Computed values

* YRu3B2 [P6/mmm]: r2SCAN lattice constant a 5.484 Å, c 3.017 Å [lab value: a = 5.475, c = 3.027 Å (powder X-ray diffraction)]